Calculated properties

* brownmillerite-type Co₂Sr₂O₅ (Ima2): r2SCANh spin moment of Co 2.85 μB, spin moment of O 0.30 μB; vs experimental value: ordered moment = 3.12 μB (for Co, give or take 0.13, the larger of two, on the octahedral site, at 10 K, by neutron diffraction, on a powder)
* yttrium cobalt boride (YCo₃B₂) (P6/mmm): r2SCAN0 spin moment of Co 1.64 μB
* double perovskite WCoBa₂O₆: PBE+D3 spin moment of Co 2.50 μB; vs experimental value: ordered moment = 2 μB (cubic double perovskite, rock-salt ordered, powder, for Co, 2 K, neutron diffraction)
* trirutile cobalt antimonate: r2SCAN+D4 spin moment of Co 2.56 μB; vs experimental value: ordered moment = 3.3 μB (powder, for Co, neutron diffraction)
* hcp cobalt (P6₃/mmc): AM05 spin moment of Co 1.64 μB; vs experimental value: ordered moment = 1.71 μB (powder, for Co)
* CoF2 (P42/mnm): PBE+U spin moment of Co 2.62 μB; vs experimental value: ordered moment = 2.57 μB (for Co, at a low temperature)
* Co2TiSi (Fm-3m): r2SCANh spin moment of Co 1.31 μB, spin moment of Ti 0.28 μB
* BaCoF4 (Cmc21): r2SCANh spin moment of Co 2.61 μB; vs experimental value: ordered moment = 3.4 μB (for Co, 4.7 K)
* sodium cobalt oxide (Na₇Co₂O₆) (C2/c): r2SCAN+U spin moment of Co 2.71 μB, spin moment of O 0.33 μB
* Co4Nb2O9 (P-3c1): revPBE+D3 (remark: D3 may have made this false) spin moment of Co 2.42 μB; vs experimental value: ordered moment = 3 μB (for Co, 4.2 K)
* Heusler GaVCo₂: optB88-vdW spin moment of Co 0.92 μB, spin moment of V 0.22 μB
* copper cobalt tin sulfide (I-42m): LAK spin moment of Co 2.41 μB
* cobalt phosphorus trisulfide (C2/m): vdW-DF3-opt2 spin moment of Co 0.00 μB; vs experimental value: ordered moment = 3.36 μB (for Co, at 4 K, by neutron diffraction, on a single crystal)
* CdI2-type cobalt bromide: revPBE (remark: it relaxed far from the starting structure) spin moment of Co 2.48 μB; vs experimental value: ordered moment = 2.86 μB (for Co, 4.2 K)
* Co2B (I4/mcm): HSE06+D3 spin moment of Co 1.80 μB; vs experimental value: ordered moment = 0.8 μB (tetragonal CuAl2-type, for Co)
* CdCl2-type cobalt(II) chloride (R-3m): revTPSS (remark: it relaxed far from the starting structure) spin moment of Co 2.56 μB; vs experimental value: ordered moment = 3.1 μB (rhombohedral, for Co, neutron diffraction)